{"compound": "willemite-II Si3N4", "space_group": "I-43d", "method": "PBEsol", "remark": "without LO-TO splitting", "highest Γ-point phonon frequency [cm-1]": 923, "experiment": "Si3N4 (beta, P63/m): highest zone-centre phonon 1045 cm⁻¹ (ceramic, 300 K, micro-Raman)"}
{"compound": "alumotantite (AlTaO4)", "system": "under biaxial strain of +0.5% in the (001) plane", "method": "PBEsol", "maximum first-shell Al–neighbour separation r_max [Å]": 1.928, "strain component in the direction normal to (001) [%]": -0.428}
{"compound": "cubic FeNi", "space_group": "#221", "method": "PBEsol", "density of states within about 0.2 eV of the Fermi energy [states/eV per atom]": 1.622, "⟨v_F⟩ [10⁵ m/s]": 2.407, "spin polarisation near the Fermi level [%]": -80.94, "maximum site-projected spin moment [μ_B]": 2.809, "experiment": "Fe0.5Ni0.5 (alloy, Fm-3m): ordered moment 2.54 μB (single crystal, for Fe, 300 K, disordered, neutron scattering)"}
{"compound": "hexagonal GaTe", "space_group": "#194", "method": "LDA", "bulk modulus B [GPa]": 28, "experiment": "GaTe (C2/m): bulk modulus 36.1 GPa (high-pressure diffraction)"}
{"compound": "orthorhombic VOCl", "space_group": "#59", "system": "under biaxial strain of +2.25% in the (001) plane", "method": "SevenNet-0+D3(BJ) (machine-learned potential)", "average volume per atom [Å³ per atom]": 16.9, "experiment": "unstrained VOCl (Pmmn): volume 16.44 Å³/atom (diffraction)"}
{"compound": "W5MoN6", "space_group": "Pmm2", "method": "PBE", "density of states within about 0.4 eV of the Fermi energy [states/eV per atom]": 0.494}
{"compound": "O3-LiCoO2", "system": "+1.5% uniaxial deformation along [0001]", "method": "WC", "theoretical band gap E_g [eV]": 0.96}
{"compound": "LaPdIn2", "space_group": "Cmmm", "method": "PBEsol", "density of states within about 0.2 eV of the Fermi energy [states/eV per atom]": 0.571}
{"compound": "YScIn2N4", "space_group": "Imma", "system": "Imma order with 46% unlike pairs", "method": "SCAN", "theoretical band gap E_g [eV]": 1.89}
{"compound": "SnS", "space_group": "Imm2", "system": "-1.2% biaxial strain in the (010) plane", "method": "optB88-vdW", "average volume per atom [Å³ per atom]": 25.2, "experiment": "unstrained SnS (Pnma): volume 24.31 Å³/atom (diffraction)"}
{"compound": "ScIn2GaO6", "space_group": "R3", "system": "-2% biaxial strain in the (0001) plane", "method": "LDA", "theoretical E_g^dir [eV]": 2.420}
{"compound": "monoclinic Sb2Se3", "space_group": "#12", "method": "LDA", "average volume per atom [Å³ per atom]": 25.6, "experiment": "Sb2Se3 (Pnma): volume 26.92 Å³/atom (diffraction)"}
{"compound": "HfTiO4", "space_group": "I41/amd", "method": "AM05", "theoretical E_g^dir [eV]": 3.595}
{"compound": "orthorhombic Ga2Sb3N4As", "space_group": "#44", "method": "r2SCAN", "average volume per atom [Å³ per atom]": 17.6}
{"compound": "hexagonal Pd4GeHf", "space_group": "#187", "method": "SevenNet-l3i5 (machine-learned potential)", "remark": "without LO-TO splitting", "highest Γ-point phonon frequency [cm-1]": 197}
{"compound": "tetragonal NaLiTe", "space_group": "#129", "method": "PBE+SOC", "theoretical E_g^dir [eV]": 1.994}
{"compound": "triclinic Li2W2O7", "space_group": "#2", "system": "under biaxial strain of -2% in the (001) plane", "method": "r2SCAN", "CBM effective mass [m₀]": 3.55}
{"compound": "trigonal HfNb2CN2", "space_group": "#156", "system": "under biaxial strain of -1.5% in the (0001) plane", "method": "LDA", "a [Å]": 3.083, "c lattice constant [Å]": 7.771, "mass per unit volume [g/cm3]": 10.50, "mean nearest-neighbor separation [Å]": 2.189, "smallest first-neighbour distance of carbon [Å]": 2.182, "maximum first-shell C–neighbour separation r_max [Å]": 2.221}
{"compound": "MnPTe3", "system": "two-dimensional crystal", "method": "r2SCAN", "net magnetization [μB per atom]": 0.36}
{"compound": "trigonal Al2Mo", "space_group": "#164", "method": "PET-OMAD-S (machine-learned potential)", "C44 [GPa]": 79.70, "Poisson's ratio ν_H in the Hill approximation": 0.285, "polycrystalline longitudinal elastic wave velocity v_l [km/s]": 6.825, "transverse acoustic velocity v_T in polycrystalline form [km/s]": 3.743, "Debye temperature derived from elastic moduli [K]": 504.9}
{"compound": "hexagonal Mg2CeCu9", "space_group": "#194", "system": "under biaxial strain of -1% in the (11-20) plane", "method": "LDA", "average volume per atom [Å³ per atom]": 13.5}
{"compound": "cubic MoAg", "space_group": "#221", "method": "PBEsol", "remark": "without LO-TO splitting", "highest Γ-point phonon frequency [cm-1]": 177}
{"compound": "tetragonal MnSe", "space_group": "#119", "system": "under biaxial strain of -1.2% in the (110) plane", "method": "WC", "maximum site-projected spin moment [μ_B]": 3.894, "strain energy [meV per atom]": 0.878, "avg. in-plane stress (+ = tension) [GPa]": -0.411}
{"compound": "tetragonal TiCo2Al2", "space_group": "#139", "method": "PET-OMat-S (machine-learned potential)", "C44 [GPa]": 129.0, "Poisson's ratio ν_H in the Hill approximation": 0.274, "polycrystalline longitudinal elastic wave velocity v_l [km/s]": 6.492, "transverse acoustic velocity v_T in polycrystalline form [km/s]": 3.624, "Debye temperature derived from elastic moduli [K]": 505.5}